DFT results

SrBaNI (P63mc)
functional: DFT-PBEsol
static dielectric constant: 21

monoclinic Ba₂Ag₅LaSe₅S (No. 8), ε_biax = -0.5% in the (010) plane
functional: DFT-PBEsol
remark: doubtful
static dielectric constant: 16

tetragonal MgBeSi₂As₄ (No. 82)
functional: DFT-PBEsol
remark: doubtful
static dielectric constant: 13

monoclinic CaBiS₂Br (No. 12), ε_biax = +3% in the (010) plane
functional: DFT (r2SCAN)
static dielectric constant: 18

monoclinic LaSc₅O₉ (lanthanum scandium oxide) (No. 8)
functional: DFT-PBEsol
static dielectric constant: 24

monoclinic Ba₂LaNbO₆ (barium lanthanum niobium oxide) (No. 12), +2% [010] uniaxial strain, lateral dimensions fixed
functional: DFT (r2SCAN)
static dielectric constant: 64
experiment: unstrained Ba2LaNbO6 (C2/m): static permittivity = 45 (Hakki-Coleman resonator)

triclinic ZnInAlSe₃Te (No. 1)
functional: DFT-PBEsol
remark: doubtful
static dielectric constant: 11

orthorhombic Be₄SO₃ (No. 38), ε_biax = +2% in the (001) plane
functional: r2SCAN+D3(BJ)
static dielectric constant: 9

orthorhombic RbLiBr₂ (rubidium lithium bromide) (No. 71), at p = 3 GPa
functional: DFT-PBEsol
static dielectric constant: 6

orthorhombic Zr₂TiPt₃GeSi₂ (No. 44), strained +0.75% in shear between [010] and [001]
functional: DFT (r2SCAN)
static dielectric constant: 20

monoclinic PbSn₂ZnSeS₃ (No. 8)
functional: DFT-PBEsol
remark: doubtful
static dielectric constant: 42

monoclinic CuZnScSe₃ (copper zinc scandium selenide) (No. 8)
functional: DFT-PBEsol
remark: doubtful
static dielectric constant: 12

monoclinic Cs₂KLa₃Te₆ (cesium potassium lanthanum telluride) (No. 12)
functional: r2SCAN+D3(BJ)
static dielectric constant: 12

tetragonal ZnCN₂ (zinc cyanamide) (No. 122), -0.5% axial strain in the [110] direction
functional: DFT-PBEsol
static dielectric constant: 7

NaBrF4 (I-4)
functional: DFT-PBEsol
static dielectric constant: 4

RbK2LaCl6 (R3), +3% uniaxial strain along [0001]
functional: DFT-PBEsol
static dielectric constant: 6